Simulation summary

According to DFT (PBE), monoclinic Au3KS2 in C2/m, monoclinic ((001)-plane biaxial strain: -1.5%) has a cell volume per atom of 27.6 Å³ per atom.
According to DFT-LDA, monoclinic IrOsSe4 in P2/m, monoclinic has a cell volume per atom of 19.7 Å³ per atom.
At the DFT (PBEsol) level, cubic Ge7Ir3 in Im-3m, cubic (ε_[001] = +1%, uniaxial) shows a cell volume per atom of 16.4 Å³ per atom.
Measurements on NbNi3 (Pmmn) find a volume of 12.44 Å³/atom (diffraction). At the DFT (PBE) level, NbNi3 in Pmmn shows a cell volume per atom of 12.4 Å³ per atom.
According to DFT (PBE), WSe3 in P4/nmm has a cell volume per atom of 34.8 Å³ per atom.
According to r²SCAN+D3(BJ), trigonal S4SnTi in P3m1, trigonal has a cell volume per atom of 21.3 Å³ per atom.
According to DFT (PBEsol), cubic CaFeH6Mg in F-43m, cubic ((110)-plane biaxial strain: -1.5%) has a cell volume per atom of 8.0 Å³ per atom.
According to PET-MAD-S 1.6 (machine-learned potential), tetragonal BrFNa in I4/mmm, tetragonal (under 4.5 GPa) has a cell volume per atom of 17.2 Å³ per atom.
At the r2SCAN meta-GGA level, rhombohedral AlGaO3 in R32, rhombohedral shows a cell volume per atom of 9.1 Å³ per atom.
At the SevenNet-l3i5+D3(BJ) (machine-learned potential) level, hexagonal GaSSeTl in P-6m2, hexagonal (remark: doubtful: it relaxed to a cell whose proportions differ from the given one's by over 8%) shows a cell volume per atom of 28.7 Å³ per atom.
At the PET-OMat-S (machine-learned potential) level, trigonal Hg2PbSSe2 in P-3m1, trigonal shows a cell volume per atom of 25.3 Å³ per atom.
According to EAM (force field), orthorhombic FeNi2Pt in Pmma, orthorhombic ((100)-plane biaxial strain: +1.5%) has a cell volume per atom of 11.8 Å³ per atom.
Experimentally, unstrained MnTe (Fm-3m) has a volume of 26.73 Å³/atom (diffraction). At the SevenNet-0 (machine-learned potential) level, hexagonal manganese telluride (MnTe) in P6_3/mmc, hexagonal ((0001)-plane biaxial strain: +2.4%) shows a cell volume per atom of 24.4 Å³ per atom.
At the rev-vdW-DF2 level, orthorhombic Ge4SSe3 in Pmm2, orthorhombic shows a cell volume per atom of 22.3 Å³ per atom.
Measurements on unstrained NiSi2 (Fm-3m) find a volume of 13.17 Å³/atom (diffraction). According to revPBE, NiSi2 in Fm-3m (-2% uniaxial strain along [001]) has a cell volume per atom of 13.7 Å³ per atom.
According to MACE-MPA-0 (machine-learned potential), monoclinic lutetium niobate (LuNbO4) in P2_1, monoclinic has a cell volume per atom of 12.0 Å³ per atom.